Simulation summary

Calculations on N₆Zn (C2) (P = 6 GPa) with r2SCAN yield an onset of strong absorption (10 per μm) of 3.751 eV, a reflectance at 589 nm of 14.86 %, a refractive index at 589 nm of 2.255, an extinction coefficient at 589 nm of 0.000, a refractive index at 193 nm of 1.675 and an extinction coefficient at 193 nm of 2.515. With r2SCANh, we obtain for BeAg2GeTe3S (P1) (on the lattice of BeAg2SnTe3S) an onset of strong absorption (10 per μm) of 1.897 eV, a reflectance at 589 nm of 41.27 %, a refractive index at 589 nm of 4.002, an extinction coefficient at 589 nm of 1.496, a refractive index at 193 nm of 2.041 and an extinction coefficient at 193 nm of 2.092. Calculations on GeCO4 (I-4) with HSE06 yield an onset of strong absorption (10 per μm) of 7.846 eV, a reflectance at 589 nm of 5.738 %, a refractive index at 589 nm of 1.630 and an extinction coefficient at 589 nm of 0.000. Calculations on BaCaGeS4 (P21/m) with r2SCAN yield an onset of strong absorption (10 per μm) of 3.916 eV, a reflectance at 589 nm of 16.78 %, a refractive index at 589 nm of 2.388, an extinction coefficient at 589 nm of 0.000, a refractive index at 193 nm of 2.642 and an extinction coefficient at 193 nm of 1.718. With mBEEF, we obtain for AlKO₄Si (I4̄) (-1.5% (001) biaxial strain) an onset of strong absorption (10 per μm) of 7.418 eV, a reflectance at 589 nm of 4.077 %, a refractive index at 589 nm of 1.506, an extinction coefficient at 589 nm of 0.000, a refractive index at 193 nm of 1.677 and an extinction coefficient at 193 nm of 0.004. When unstrained AlKO4Si (kaliophilite) is measured, the refractive index is 1.532 (at 589 nm, single tabulated index). With rev-vdW-DF2, we obtain for Se₂Si (Ibam) (P = 6 GPa) an onset of strong absorption (10 per μm) of 2.557 eV, a reflectance at 589 nm of 31.15 %, a refractive index at 589 nm of 3.518, an extinction coefficient at 589 nm of 0.159, a refractive index at 193 nm of 1.958 and an extinction coefficient at 193 nm of 2.615. With HSE06, we obtain for M'-LuTaO4 (P2/c) (-1.5% biaxial strain in the (010) plane) (remark: doubtful: the result may have an error that comes from the set-up or the analysis) an onset of strong absorption (10 per μm) of 6.247 eV, a reflectance at 589 nm of 12.36 %, a refractive index at 589 nm of 2.084, a refractive index at 193 nm of 2.970 and an extinction coefficient at 193 nm of 0.329. With LDA, we obtain for CaSe₄Sr (P4/nbm) an onset of strong absorption (10 per μm) of 1.910 eV, a reflectance at 589 nm of 38.42 %, a refractive index at 589 nm of 3.810, an extinction coefficient at 589 nm of 1.270, a refractive index at 193 nm of 2.114 and an extinction coefficient at 193 nm of 2.109. With r2SCAN, we obtain for Au₄Br₈CdHg (Amm2) (cell parameters taken from Ag₄CdHgBr₈) an onset of strong absorption (10 per μm) of 3.559 eV, a reflectance at 589 nm of 15.85 %, a refractive index at 589 nm of 2.322, an extinction coefficient at 589 nm of 0.035, a refractive index at 193 nm of 1.644 and an extinction coefficient at 193 nm of 1.242. Calculations on BaCuLuTe₃ (Cmcm) with r2SCAN yield an onset of strong absorption (10 per μm) of 2.610 eV, a reflectance at 589 nm of 29.23 %, a refractive index at 589 nm of 3.347, an extinction coefficient at 589 nm of 0.148, a refractive index at 193 nm of 1.754 and an extinction coefficient at 193 nm of 2.077. Calculations on Ag2InGaGeO6 (C2) with mBEEF yield an onset of strong absorption (10 per μm) of 3.941 eV, a reflectance at 589 nm of 12.40 %, a refractive index at 589 nm of 2.087, an extinction coefficient at 589 nm of 0.002, a refractive index at 193 nm of 1.766 and an extinction coefficient at 193 nm of 0.940. Calculations on CdMg₄S₆Zn (C2) with r2SCAN yield an onset of strong absorption (10 per μm) of 3.971 eV, a reflectance at 589 nm of 19.75 %, a refractive index at 589 nm of 2.600, an extinction coefficient at 589 nm of 0.001, a refractive index at 193 nm of 2.841 and an extinction coefficient at 193 nm of 2.058. With r2SCAN, we obtain for Ga₂O₄Zn (Cmcm) an onset of strong absorption (10 per μm) of 4.298 eV, a reflectance at 589 nm of 12.33 %, a refractive index at 589 nm of 2.082, an extinction coefficient at 589 nm of 0.000, a refractive index at 193 nm of 2.356 and an extinction coefficient at 193 nm of 0.403. When Ga2O4Zn (Fd-3m) is measured, the refractive index is 1.91 (spectroscopic ellipsometry). Calculations on BaGe₃Te₄ (Pm) with SCAN0 yield an onset of strong absorption (10 per μm) of 2.112 eV, a reflectance at 589 nm of 38.08 %, a refractive index at 589 nm of 4.170, an extinction coefficient at 589 nm of 0.456, a refractive index at 193 nm of 1.434 and an extinction coefficient at 193 nm of 2.358. Calculations on BaO₅PbZr (C2/c) with HLE17 yield an onset of strong absorption (10 per μm) of 2.360 eV, a reflectance at 589 nm of 18.81 %, a refractive index at 589 nm of 2.521, an extinction coefficient at 589 nm of 0.152, a refractive index at 193 nm of 1.320 and an extinction coefficient at 193 nm of 0.752. With r2SCAN, we obtain for scheelite-type LuVO4 (I41/a) (+3% uniaxial strain along [110], other dimensions held) an onset of strong absorption (10 per μm) of 3.389 eV, a reflectance at 589 nm of 18.26 %, a refractive index at 589 nm of 2.492, an extinction coefficient at 589 nm of 0.000, a refractive index at 193 nm of 2.175 and an extinction coefficient at 193 nm of 1.365. With r2SCAN, we obtain for K2FeFCl4 (P4/mmm) (remark: not the ground state) an onset of strong absorption (10 per μm) of 2.171 eV, a reflectance at 589 nm of 15.52 %, a refractive index at 193 nm of 1.719 and an extinction coefficient at 193 nm of 0.152. With HSE06+D3(BJ), we obtain for Hg₄SSe₃ (Cm) an onset of strong absorption (10 per μm) of 3.110 eV, a refractive index at 589 nm of 3.062, an extinction coefficient at 589 nm of 0.003, a refractive index at 193 nm of 1.482 and an extinction coefficient at 193 nm of 2.136. With HSE06, we obtain for AuCa₂IO₂ (R3̄m) (+1.5% biaxial strain parallel to (101̄0), zero out-of-plane strain) an onset of strong absorption (10 per μm) of 4.229 eV, a reflectance at 589 nm of 12.83 %, a refractive index at 589 nm of 2.116, an extinction coefficient at 589 nm of 0.000, a refractive index at 193 nm of 2.319 and an extinction coefficient at 193 nm of 1.193. With rev-vdW-DF2, we obtain for CO₂ (Cmce) an onset of strong absorption (10 per μm) of 7.658 eV, a reflectance at 589 nm of 5.122 %, a refractive index at 589 nm of 1.585, an extinction coefficient at 589 nm of 0.000, a refractive index at 193 nm of 1.928 and an extinction coefficient at 193 nm of 0.000. Measurements on CO2 (solid, Pa-3) find a refractive index of 1.41 (at 589 nm). With r2SCAN, we obtain for chalcopyrite BCuSe₂ (I4̄2d) (-3% (001) biaxial strain) an onset of strong absorption (10 per μm) of 2.700 eV, a reflectance at 589 nm of 30.35 %, a refractive index at 589 nm of 3.454, an extinction coefficient at 589 nm of 0.001, a refractive index at 193 nm of 2.696 and an extinction coefficient at 193 nm of 1.690. Calculations on AsSeBr (P3m1) with LDA yield an onset of strong absorption (10 per μm) of 1.474 eV, a reflectance at 589 nm of 44.82 %, a refractive index at 589 nm of 4.775, an extinction coefficient at 589 nm of 1.124, a refractive index at 193 nm of 0.852 and an extinction coefficient at 193 nm of 1.553. With r2SCAN, we obtain for Be₄MgTe₅ (I4̄m2) (cell parameters taken from Be₄CdTe₅) an onset of strong absorption (10 per μm) of 3.877 eV, a reflectance at 589 nm of 21.88 %, a refractive index at 589 nm of 2.757, an extinction coefficient at 589 nm of 0.000, a refractive index at 193 nm of 1.700 and an extinction coefficient at 193 nm of 2.982. With mBJ, we obtain for Ni2In-type F₂Sr (P = 12 GPa) an onset of strong absorption (10 per μm) of 9.631 eV, a reflectance at 589 nm of 4.188 %, a refractive index at 589 nm of 1.515, an extinction coefficient at 589 nm of 0.000, a refractive index at 193 nm of 1.596 and an extinction coefficient at 193 nm of 0.000. Experimentally, F2Sr (Fm-3m) at ambient pressure has a refractive index of 1.44.